formula, space group, theory, volume per atom [Å^3/atom], measured
Ba2 O6 Sn1 Zr1, "Fm-3m, no. 225", MACE-MPA-0 (machine-learned potential), 15.0, -
Al1 Cu1, "R-3m, no. 166", GGA-PBE, 13.8, Al1 Cu1 (C2/m): volume 14.03 Å³/atom (diffraction)